Calculated properties

- In3GaNP2As (Pm): PET-OMAD-S (machine-learned potential) mean atomic volume 21.8 Å^3/atom
- Cs2HgSnTe4 (I-42m): DFT-LDA mean atomic volume 35.8 Å^3/atom
- GeIr2Zn (Fm-3m): MACE-MPA-0 (machine-learned potential) mean atomic volume 14.0 Å^3/atom
- Ti3Zn2Ga (P4/mmm): SevenNet-0 (machine-learned potential) mean atomic volume 15.5 Å^3/atom
- Al3Co6CuW2 (I4mm): HSE12s mean atomic volume 11.5 Å^3/atom
- BaCa2S3 (P-3m1): DFT (PBEsol) mean atomic volume 25.3 Å^3/atom
- Pb6S2Se3 (C2/m): DFT (PBEsol) mean atomic volume 28.3 Å^3/atom
- Ga2SSe2 (Cm): HSE06+D3(BJ) mean atomic volume 21.3 Å^3/atom
- Al6Ga2Ni (P-62m): r2SCAN-L mean atomic volume 15.8 Å^3/atom
- IrMnNiV (Pmmm): MACE-MPA-0 (machine-learned potential) mean atomic volume 12.7 Å^3/atom
- L12 Co3Ti (Pm-3m): PET-OMat-S (machine-learned potential) mean atomic volume 11.4 Å^3/atom; vs lab value: volume = 11.38 Å³/atom (diffraction)
- A15 GeMo3: TM mean atomic volume 15.0 Å^3/atom
- CeFeGe3 (I4mm), under 5 GPa pressure: DFT-LDA mean atomic volume 16.5 Å^3/atom
- YNiB2 (Amm2), +1.5% uniaxial strain along [100]: hybrid DFT (HSE06) mean atomic volume 13.7 Å^3/atom
- Mg2Cd3S3Se2 (R3m): OFR2 mean atomic volume 25.1 Å^3/atom
- AsCsHK (P3m1): B1WC mean atomic volume 32.0 Å^3/atom